Simulation summary

## B2InN2Sb (space group P3m1), at 3 GPa
r²SCAN+D3(BJ) results
lattice parameter along the a axis: 2.774 angstrom
unit-cell edge length c: 10.56 angstrom
crystal density: 6.755 g/cm3
average nearest-neighbor distance ⟨d_NN⟩: 1.864 angstrom
shortest N nearest-neighbour distance: 1.609 angstrom
d_max from N to its first coordination shell: 1.660 angstrom

## Al6As3P2Sb (space group Cm), -0.8% uniaxial strain along [001]
PET-MAD-S 1.6 (machine-learned potential) results
volume per atom: 23.0 Å^3/atom

## BrMgPTi (space group Pmm2)
DFT-PBEsol results
density of states within about 0.2 eV of the Fermi energy: 0.780 states/eV per atom
mean magnitude of the group velocity on the Fermi surface: 1.410 10⁵ m/s
spin polarization near E_F: 73.84 %
max. atomic spin moment m_s: 1.340 Bohr magnetons

## ordered ZrGe0.5Si0.5O4 (space group I-4)
DFT-PBE results
remark: doubtful
electron band mass: 1.61 m₀

## Si2Zr (space group I4/mmm)
PBE+SOC results
remark: without LO-TO splitting
highest Γ-point phonon frequency: 278 1/cm

## tetragonal ClOY, +1.5% biaxial strain in the (110) plane
PET-OMat-S+D3(BJ) (machine-learned potential) results
volume per atom: 16.9 Å^3/atom
experiment: unstrained ClOY (P4/nmm): volume 16.75 Å³/atom (diffraction)

## Pt3Se5Te (space group P31m)
rev-vdW-DF2 results
lowest q = 0 optical phonon frequency ν_opt (minus sign if imaginary): 86.02 1/cm

## rhombohedral AgBiSe2, +1.5% uniaxial strain along [0001]
DFT-PBE results
energy difference ΔE with respect to the unstrained lattice: 0.706 meV atom⁻¹
uniaxial stress σ (positive in tension): 0.605 GPa

## C5Ge (space group P3m1)
DFT (LDA) results
mean electronic dielectric constant ε_∞: 7.196
long-wavelength index of refraction (isotropic average): 2.683
n_e − n_o: 0.024

## AlCuO6Ti2 (space group R3), -1.2% biaxial strain in the (0001) plane
MACE-MPA-0 (machine-learned potential) results
volume per atom: 10.0 Å^3/atom

## SnSi11 (space group Cm), at 2 GPa
DFT (r2SCAN) results
lattice parameter along the a axis: 10.75 angstrom
unit-cell edge length b: 3.862 angstrom
unit-cell edge length c: 12.95 angstrom
crystal density: 2.643 g/cm3
average nearest-neighbor distance ⟨d_NN⟩: 2.339 angstrom
shortest Sn nearest-neighbour distance: 2.505 angstrom

## MnS (space group P6_3/mmc), -2.4% uniaxial strain along [11-20], other dimensions held
SCAN results
net magnetization: 0.00 Bohr magnetons per atom

## Mn2NiO6Sn (space group R3)
HSE03 results
net magnetization: 0.60 Bohr magnetons per atom

## Hf3N8Si3 (space group C2)
MACE-MPA-0+D3(BJ) (machine-learned potential) results
remark: without LO-TO splitting
highest Γ-point phonon frequency: 878 1/cm

## ordered Ge0.75Si0.25 (space group P-6m2), +2% uniaxial strain along [0001], other dimensions held
DFT (LDA) results
calculated energy band gap: 0.00 eV

## antifluorite Rb2Se
DFT-PBEsol results
static dielectric constant: 6.2